Calculated properties

Formula; Symmetry; System; Functional; Remark; Result; experiment
Ag2SbSe3; Pnma; -; r2SCAN+rVV10; -; volume per atom 23 Å^3/atom; -
CdAg8; I4/mmm; -; r²SCAN; -; bulk modulus K 101 GPa; -
Sn2LiTe3; Immm; -; r2SCAN+rVV10; -; E_form -0.5 eV atom⁻¹; -
MgCa2Na4Ge2N6; C2/m; -; HSE; -; calculated minimum direct energy gap 3.07 eV; -
Cu2ZnSnSe4; I-42m; -; r²SCAN; -; volume per atom 23 Å^3/atom; volume = 22.93 Å³/atom (diffraction)
Ti8C4N; R-3m; -; r²SCAN; -; "λ × mean-squared phonon energy from r2SCAN (SOC correction included, if any) 622 meV²; logarithmic moment ω_log of the Eliashberg spectral function at the r2SCAN level, after any spin-orbit correction 39.7 meV; B_c(0 K) 0 mT"; -
SmScO3; Pnma; -; PBE0; 4f moments left out; net magnetization 0.0 μB/atom; -
Li3ScBi2; P-3m1; (01-12) surface; r²SCAN; -; surface energy 0.5 J m-2; -